CrCuO5P (space group C2/c)
functional: r2SCANh
theoretical minimum direct energy gap: 2.43 eV
calculated density: 4.39 g/cc

Br2ClCsSr (space group Cmcm)
functional: DFT-HSE06
theoretical minimum direct energy gap: 5.98 eV

CaMnN2 (space group R-3m)
functional: DFT-HSE06
theoretical minimum direct energy gap: 2.59 eV
calculated density: 4.74 g/cc

CdCsCuS2 (space group Cmme)
functional: r2SCAN+rVV10
theoretical minimum direct energy gap: 2.58 eV

Cl2Mn3O2 (space group R-3m)
functional: r2SCAN+rVV10
theoretical minimum direct energy gap: 1.84 eV

CrF6PdRb (space group F-43m)
functional: r2SCAN+U
theoretical minimum direct energy gap: 2.27 eV

Y2H5Cl (space group R3m)
functional: r2SCAN+D4
theoretical minimum direct energy gap: 1.31 eV

RbCoS2 (space group R-3m)
functional: DFT-r2SCAN
theoretical minimum direct energy gap: 1.39 eV

ordered In0.5Al0.5As (space group Pmc2_1)
functional: DFT-HSE06
theoretical minimum direct energy gap: 1.56 eV

AgAuI2 (space group P42/m)
functional: DFT-HSE06
theoretical minimum direct energy gap: 3.96 eV
calculated density: 5.51 g/cc
E_compound − E_competing phases: 18 meV atom⁻¹

As2KMgTl (space group I-4m2)
functional: HSEsol
theoretical minimum direct energy gap: 0.15 eV
calculated density: 5.09 g/cc

KLuTe2 (space group P63/mmc)
functional: DFT-HSE06
theoretical minimum direct energy gap: 2.98 eV

Cs2RbCeI6 (space group I4/m)
functional: r2SCAN+U
theoretical minimum direct energy gap: 2.11 eV

K2FeVF6 (space group Fm-3m)
functional: DFT-HSE06
theoretical minimum direct energy gap: 3.43 eV

BiNa2Sb (space group P2_12_12_1)
functional: DFT-HSE06
theoretical minimum direct energy gap: 0.67 eV

rubidium auride (space group Pm-3m)
functional: HSEsol
theoretical minimum direct energy gap: 1.67 eV
calculated density: 7.00 g/cc
E_compound − E_competing phases: 72 meV atom⁻¹
experiment: density 6.78 g/cm³ (CsCl type)

chalcopyrite LiGaTe2 (space group I-42d)
functional: DFT-HSE06
theoretical minimum direct energy gap: 2.57 eV
experiment: band gap 2.31 eV (chalcopyrite)

Au3Sb4Y3 (space group I-43d)
functional: DFT-HSE06
theoretical minimum direct energy gap: 1.11 eV

Al2NaPS6 (space group I4/mcm)
functional: DFT-r2SCAN
theoretical minimum direct energy gap: 3.33 eV

BaN2OW (space group P3_1)
functional: DFT-HSE06
theoretical minimum direct energy gap: 2.59 eV

Be4H2O9Si2 (space group Imm2)
functional: r2SCAN+rVV10
theoretical minimum direct energy gap: 5.87 eV

Cs2CdGeCl6 (space group Fm-3m)
functional: DFT-HSE06
theoretical minimum direct energy gap: 3.55 eV

orthorhombic lead(II) bromide
functional: HSEsol
theoretical minimum direct energy gap: 4.08 eV
calculated density: 6.75 g/cc
E_compound − E_competing phases: 7 meV atom⁻¹
experiment: optical gap 3.97 eV (8 K, polarized reflectance), density 6.69 g/cm³ (orthorhombic, 298 K)

Br2IIn (space group C2/m)
functional: DFT-HSE06
theoretical minimum direct energy gap: 3.22 eV

barium hexafluorohafnate (space group R-3)
functional: DFT-HSE06
theoretical minimum direct energy gap: 9.76 eV

germanium(II) chloride (space group Fdd2)
functional: DFT-HSE06
theoretical minimum direct energy gap: 4.43 eV

Cs3S4Ti (space group Pmm2)
functional: r2SCAN+rVV10
theoretical minimum direct energy gap: 1.34 eV

Br5SrTl3 (space group P2_12_12_1)
functional: DFT-HSE06
theoretical minimum direct energy gap: 4.07 eV

AsBrCa2 (space group R-3m)
functional: DFT-HSE06
theoretical minimum direct energy gap: 2.25 eV

Au4I5Tl (space group Cmm2)
functional: DFT-HSE06
theoretical minimum direct energy gap: 2.08 eV

ThBr2F2 (space group Cmcm)
functional: r2SCAN+rVV10
theoretical minimum direct energy gap: 3.07 eV

S4SeSr2V (space group P-1)
functional: DFT-HSE06
theoretical minimum direct energy gap: 2.05 eV